{"compound": "SnPSe3", "space_group": "Pc", "system": "Te substituting for Se (site 6 of 6), 4.17% Te", "method": "DFT-PBEsol", "remark": "doubtful: the cells may differ in a second way, such as a distortion that only some of them made, so their differences needn't come from the stated change", "lattice parameter a [angstrom]": 6.890, "lattice parameter b [angstrom]": 7.622, "unit cell dimension c [angstrom]": 11.56, "change in average atomic volume [%]": 1.169}
{"compound": "MnNbO4", "space_group": "I-4m2, no. 119", "system": "(100) face, t_film = 3.9 Å", "method": "DFT-PBEsol", "net spin moment [μB/atom]": 0.7}
{"compound": "K2HfTaO6", "space_group": "Fm-3m, no. 225", "system": "Y atom occupying a K lattice site, substitution level 1/8", "method": "HISS", "density of states within about 0.4 eV of the Fermi energy [states/eV per atom]": 0.257}
{"compound": "Cu8In", "space_group": "I4/mmm, no. 139", "system": "(100) face, t_film = 15.5 Å", "method": "BEEF-vdW", "remark": "doubtful: it includes the strain energy of another functional's geometry", "γ_surf [J/m²]": 1.4}
{"compound": "Sn5HgSe6", "space_group": "C2/m, no. 12", "method": "optPBE-vdW", "density of states within about 0.4 eV of the Fermi energy [states/eV per atom]": 0.270}
{"compound": "Ag3Sn4", "space_group": "C2/m", "system": "(001) surface, 5.5 Å film", "method": "DFT (LDA)", "E_vac − EF [eV]": 4.5}
{"compound": "LiInS2", "space_group": "Pna21, no. 33", "system": "(100) face, t_film = 13.8 Å", "method": "DFT-HSE06", "VBM depth below vacuum [eV]": 6.6}
{"compound": "Y2ScGa6", "space_group": "P-31m, no. 162", "system": "neutral Sc monovacancy, 54-atom simulation cell", "method": "DFT-PBEsol", "density of states within about 0.4 eV of the Fermi energy [states/eV per atom]": 0.449}
{"compound": "MgVO3", "space_group": "Cmcm, no. 63", "system": "Sc atom occupying a vanadium lattice site, substitution level 1/8", "method": "DFT-PBEsol", "remark": "doubtful: the cell's symmetry or starting geometry may have kept it from a lower structure", "calculated widest gap in the density of states around EF [eV]": 1.244, "calculated E_LUMO − E_HOMO [eV]": 0.000}
{"compound": "Sr2Pt2Al3", "space_group": "C2/m", "method": "v2-sregTM", "calculated bandgap energy [eV]": 0.0}
{"compound": "Co2FeSi", "space_group": "Pm-3m, no. 221", "method": "DFT-PBEsol", "ΔHf [eV/atom]": -0.4, "measured": "Co2FeSi (Fm-3m): formation enthalpy = -0.398 eV/atom (powder, 298 K, high-temperature direct synthesis calorimetry)"}
{"compound": "Ca3LaPt8", "space_group": "Cm", "system": "Sr substituting for Ca (next to 4 Ca and 12 Pt), 1 in 9", "method": "TM", "remark": "doubtful: it includes the strain energy of another functional's geometry", "ΔE_sub [eV]": 0.2}
{"compound": "HfAgZn", "space_group": "P4/nmm, no. 129", "system": "(100) face, t_film = 7.8 Å", "method": "DFT (LDA)", "E_vac − EF [eV]": 4.1}
{"compound": "Ca2ScAg3", "space_group": "P4/mmm, no. 123", "system": "In atom occupying an Ag lattice site (14-fold site), substitution level 1/12", "method": "DFT-r2SCAN", "ΔE_sub [eV]": -0.4}
{"compound": "Cd4HgS4Se", "space_group": "P1, no. 1", "system": "As atom occupying a S lattice site (site 4 of 4), substitution level 1/12", "method": "DFT-PBEsol", "calculated widest gap in the density of states around EF [eV]": 0.286, "calculated E_LUMO − E_HOMO [eV]": 0.000}
{"compound": "Ti3AuN2", "space_group": "P63/mmc, no. 194", "system": "neutral Ti on the Au site, 48-atom supercell, elemental reference states", "method": "DFT-r2SCAN", "formation energy E_f [eV]": 0.2}